Computed values

rhombohedral ordered In₀.₈Ga₀.₂Sb (space group No. 160), uniaxially strained by -0.5% along [112̄0] by PBE => mean transverse strain 0.133 %
monoclinic Mo₅N₆Ta (space group No. 12), (001) in-plane biaxial strain of +3%, no out-of-plane cell relaxation by PBE => calculated band gap 0.00 eV
rhombohedral ordered Na₀.₅Li₀.₅NbO₃ (space group No. 146), +2.25% shear, axes [0001] and [112̄0] by PBEsol => hole mass (harmonic mean over directions) 2.872 m_e, energy relative to the unstrained cell 0.820 meV/atom, shear stress 1.044 GPa
monoclinic F₆HfK₂ (space group No. 15), -1% (001) biaxial strain by PBEsol => longest distance from Hf to its first shell of neighbours 2.179 Å, strain normal to the (001) plane 0.703 %
anatase (O₂Ti), C2/c before relaxation by revPBE => energy relative to the anatase structure 0.000 meV/atom
PtNiGeSi (space group Pmc21), +1% biaxial strain in the (001) plane, other dimensions held by PET-OMat-S (machine-learned potential) => energy relative to the unstrained cell 2.718 meV/atom, mean in-plane stress, positive in tension 2.907 GPa
tetragonal B₂CrZr₂ (space group No. 127), non-spin-polarized by PBE => volume 13.1 Å³/atom
tetragonal Cr₂Li₃Zn₃ (space group No. 99), +1% (001) biaxial strain by PBE => lattice constant a 4.038 Å, lattice constant c 7.798 Å, density 4.192 g/cm³, mean distance to the nearest neighbour 2.728 Å, shortest distance from Zn to its first shell of neighbours 2.686 Å, longest distance from Zn to its first shell of neighbours 2.856 Å
orthorhombic Ba₄Co₆O₁₃Y₂ (space group No. 69) by PBE+U => lattice constant a 7.853 Å, lattice constant b 8.084 Å, lattice constant c 22.93 Å
InCu3O2 (space group Pmma) by r²SCAN => density of states within about 0.4 eV of the Fermi level 0.133 states/eV per atom
monoclinic ordered Na₀.₅Li₀.₅C (space group No. 15), +1.5% (001) biaxial strain by MACE-MPA-0 (machine-learned potential) => energy relative to the unstrained cell 1.825 meV/atom, mean in-plane stress, positive in tension 1.321 GPa
trigonal ordered GaSe₀.₆₂₅S₀.₃₇₅ (space group No. 156) by PBE+D3(BJ) => hole mass (harmonic mean over directions) 0.294 m_e
trigonal ordered Ge₀.₅Sn₀.₅VC (space group No. 156) by SCAN => density of states within about 0.2 eV of the Fermi level 0.745 states/eV per atom
β-Lu₂O₇Si₂ by PBE0@PBE => calculated band gap 7.44 eV; vs measured: optical gap = 7.15 eV (10 K, exciton peak in synchrotron VUV luminescence excitation)
Cu3Au-type Ir₃Nb by PBE => density of states within about 0.2 eV of the Fermi level 0.409 states/eV per atom, mean Fermi velocity 5.956 10⁵ m/s, shear modulus (Hill average) 199.3 GPa, Young's modulus (Hill average) 495.3 GPa, elastic constant C11 511.2 GPa, elastic constant C12 224.7 GPa
monoclinic Pb₃Se₂Te (space group No. 15), -1.6% (100) biaxial strain by GFN1-xTB (tight binding) => volume 27.0 Å³/atom
hexagonal AcI₃ (space group No. 176) by PBEsol => mean electron mass 0.66 m_e
orthorhombic ordered Sn₀.₅Ge₀.₅Se (space group No. 26), (001) in-plane biaxial strain of +1%, no out-of-plane cell relaxation by rev-vdW-DF2 (remark: doubtful) => mean electron mass 0.26 m_e
PtTe2, sheet, +1% biaxial strain in its plane by revPBE (remark: without LO-TO splitting) => top optical phonon 170 cm-1
monoclinic CHf₄P₅Zr₂ (space group No. 8) by AM05 (remark: doubtful: it includes the strain energy of another functional's geometry) => energy of formation -1.24 eV/atom
trigonal Al₃BGa₂N₆ (space group No. 156) by r²SCAN => calculated band gap 3.48 eV
trigonal ordered Cd₀.₅Hg₀.₅Se (space group No. 156) by PET-OMat-S (machine-learned potential) => lowest optical phonon at the zone centre (negative if imaginary) 28.46 cm⁻¹
rhombohedral ordered CdS₀.₅Se₀.₂₅Te₀.₂₅ (space group No. 160), -2% (0001) biaxial strain by PET-OMat-S (machine-learned potential) => volume 28.8 Å³/atom
Sn2Si3CGe4 (space group Imm2) by r²SCAN => longest distance from C to its first shell of neighbours 2.306 Å